First-principles data

orthorhombic CaZrO3 | vdW-DF2 | calculated smallest direct gap 4.086 eV
Cs5CuBi2 (No. 166), (11-20) surface plane, 6.4 Å film | hybrid DFT (HSE06) | calculated smallest direct gap 0.486 eV
Ag2AlF5 (No. 71), (010) surface plane, 14.0 Å film | hybrid DFT (HSE06) | calculated smallest direct gap 3.246 eV
IrAsTe (No. 14), (001) surface plane, 12.4 Å film | GW (G0W0@r²SCAN) | calculated smallest direct gap 0.708 eV
ordered Sc0.6Ga0.4N (No. 71), (010) surface plane, 8.9 Å film | hybrid DFT (HSE06) | calculated smallest direct gap 2.008 eV
KZn4P3 (R-3m), (11-20) surface, 6.0 Å film | hybrid DFT (HSE06) | calculated smallest direct gap 1.380 eV
Nb2O3 (R-3), (0001) surface, 9.6 Å film | DFT (PBEsol) | calculated smallest direct gap 0.337 eV
MgGeN2 (P21/c), (001) surface, 8.3 Å film | hybrid DFT (HSE06) | calculated smallest direct gap 2.245 eV; vs experiment: MgGeN2 (Pna21): band gap = 4.28 eV (film, optical transmittance)
K4BeP2 (R-3m), (11-20) surface, 5.5 Å film | hybrid DFT (HSE06) | calculated smallest direct gap 1.027 eV
BaCaCdPAs (No. 36), (100) surface plane, 8.7 Å film | HSEsol | calculated smallest direct gap 1.312 eV
ordered CdSe0.8Te0.2 (No. 82) | GAM | calculated smallest direct gap 0.686 eV; vs experiment: CdSe0.8Te0.2 (alloy, P63mc): band gap = 1.56 eV (film, optical absorption)
Li2ZnGeO4 (No. 31), (110) surface plane, 8.2 Å film | HISS | calculated smallest direct gap 5.748 eV
ZnAlNO (Pca21), (100) surface, 5.5 Å film | r²SCAN+D3(BJ)-ATM | calculated smallest direct gap 2.583 eV
CdTe (No. 136), (100) surface plane, 11.9 Å film | hybrid DFT (HSE06) | calculated smallest direct gap 2.116 eV; vs experiment: bulk CdTe (F-43m): band gap = 1.56 eV (bulk)
Hf3S4Te2 (No. 12), freestanding sheet, 1 layer | rev-vdW-DF2 (remark: doubtful: the gap is so narrow that the bands may be crossed or inverted) | calculated smallest direct gap 0.126 eV
KLi2As (No. 166) | hybrid DFT (HSE06) | calculated smallest direct gap 1.065 eV | hole mass (harmonic mean over directions) 0.385 m_e